C12H16F6N2O4V2 (P-1): calculated and measured properties

Volume. Experiment gives 9.29 Å³/atom (93 K, diffraction). Calculations give 9.16 Å³/atom with r²SCAN+rVV10.